- BaV2P2 (I4/mmm): PET-OMat-S (machine-learned potential) c$_{44}$ 54.65 GPa, Voigt-Reuss-Hill Poisson ratio ν$_{VRH}$ 0.282
- ZrTiSi2 (Pmc21): SevenNet-l3i5 (machine-learned potential) Voigt–Reuss–Hill shear modulus 75.99 GPa, isotropic Young's modulus in the Voigt–Reuss–Hill (VRH) scheme 193.6 GPa, structural energy difference relative to the Pmn21 form 13.22 meV per atom, Voigt-Reuss-Hill Poisson ratio ν$_{VRH}$ 0.274, polycrystalline longitudinal sound velocity 7.062 km s⁻¹, transverse elastic wave velocity in the polycrystal 3.939 km s⁻¹
- ordered AlAs$_{0.75}$Sb$_{0.25}$ (R3m, no. 160): GFN1-xTB (tight binding) (remark: without LO-TO splitting) top zone-centre optical mode 404 cm^-1
- Al$_5$Si (P$\bar{6}$2m, no. 189): AM05 formation energy per atom 0.07 eV/atom
- Ba2Se2S (Cmc21): DFT (PBEsol) mean clamped-ion dielectric constant 7.581, n$_∞$ (orientational average) 2.753
- ordered BiOCl$_{0.5}$I$_{0.5}$ (P4mm, no. 99): DFT (PBEsol) n$_∞$ (orientational average) 2.656, birefringence Δn (n$_e$ − n$_o$) -0.425
- Mg$_2$AuBaSi (I4mm, no. 107): DFT (r2SCAN) formation energy per atom -0.54 eV/atom
- BaNaAs (P$\bar{6}$m2, no. 187): PET-OMAD-S (machine-learned potential) formation energy per atom -0.72 eV/atom
- K2InF5 (P4/mmm): PET-MAD-S 1.6 (machine-learned potential) (remark: without LO-TO splitting) top zone-centre optical mode 591 cm^-1
- CoVSi (P$\bar{6}$2m, no. 189): DFT (PBEsol) N(E) within ~0.2 eV of E$_F$ 1.094 states/eV per atom, electron spin polarization in an energy window around E$_F$ -3.85 %, Voigt–Reuss–Hill shear modulus 110.9 GPa, isotropic Young's modulus in the Voigt–Reuss–Hill (VRH) scheme 286.1 GPa, c$_{11}$ 380.8 GPa, c$_{12}$ 137.7 GPa
- NbSrNO$_2$ (P4mm, no. 99), keeping the BaNbNO$_2$ lattice: hybrid DFT (HSE06) theoretical VBM–CBM gap 2.79 eV [experiment: unstrained NbSrNO2 (alloy, I4/mcm): band gap 1.9 eV (optical absorption edge)]
- Ni$_2$MnMgC (P4/mmm, no. 123): DFT-LDA (remark: not the ground state) atomic volume 10.6 Å^3/atom
- Ag2CuAl (P4mm): PET-MAD-S 1.6 (machine-learned potential) (remark: doubtful: it relaxed to a cell whose proportions differ from the given one's by over 8%; without LO-TO splitting) top zone-centre optical mode 265 cm^-1
- MoNbW$_8$ (P$\bar{1}$, no. 2), under biaxial strain of -4.5% in the (001) plane, other dimensions fixed: PET-OMAD-S (machine-learned potential) (remark: without LO-TO splitting) top zone-centre optical mode 299 cm^-1
- ZrS2 (P63mc), +3% uniaxial strain along [11-20]: DFT-LDA strain energy 7.428 meV per atom, uniaxial tensile stress (negative in compression) 3.683 GPa
- BeRbP (P6$_3$/mmc, no. 194): PET-OMAD-S (machine-learned potential) c$_{44}$ 22.28 GPa, Voigt-Reuss-Hill Poisson ratio ν$_{VRH}$ 0.174, polycrystalline longitudinal sound velocity 5.279 km s⁻¹, transverse elastic wave velocity in the polycrystal 3.317 km s⁻¹, Θ$_D$ (elastic) 389.7 K